We ran DSH on Te substituting for Si (site 2 of 2) in alpha-Si3N4 in P31c (1 in 12) and found that its calculated largest gap near EF is 4.013 eV and its calculated HOMO-LUMO gap is 4.013 eV. In the lab, undoped Si3N4 (P31c) shows an optical gap of 5.6 eV (powder, diffuse reflectance edge).
We ran DD-RSH-CAM on strontium on the indium site (SrIn) in rhombohedral IGZO in R3m (1 in 4) and found that its calculated largest gap near EF is 3.236 eV, its calculated HOMO-LUMO gap is 0.000 eV, its net spin magnetisation per cell is 1 μB and its largest on-site spin moment is 0.113 μB. Experimentally, undoped InGaZnO4 (R-3m) has a band gap of 3.27 eV (powder, optical gap).